1. Y3Ga5O12 (Ia-3d): RPBE isotropic shear modulus 75.9 GPa, isotropic Young's modulus 193 GPa, isotropic Poisson's ratio 0.271, elastic constant C11 231 GPa, elastic constant C12 95.3 GPa, elastic constant C13 95.3 GPa [measured: shear modulus 92 GPa (garnet, single crystal, average from measured elastic constants, Brillouin scattering), Young's modulus 235 GPa (garnet, single crystal, average from measured elastic constants, Brillouin scattering), Poisson's ratio 0.28 (garnet, single crystal, average from measured elastic constants, Brillouin scattering), C11 290.3 GPa (garnet, single crystal, 300 K), C12 117.3 GPa (garnet, single crystal, 300 K)]
2. rutile manganous fluoride: revTPSS isotropic shear modulus 26.2 GPa, isotropic Young's modulus 71.5 GPa, isotropic Poisson's ratio 0.367, elastic constant C11 100 GPa, elastic constant C12 81.5 GPa, elastic constant C13 74.6 GPa [measured: shear modulus 30.8 GPa (rutile, 298 K, Hill average from single-crystal elastic constants, ultrasonic pulse), Poisson's ratio 0.346 (rutile, 298 K, Hill average from single-crystal elastic constants, ultrasonic pulse), C11 102.4 GPa (rutile, single crystal, 300 K, ultrasonic velocity), C12 82 GPa (single crystal, 200 K, ultrasonic velocity), C13 70.9 GPa (295 K, average of earlier room-temperature measurements)]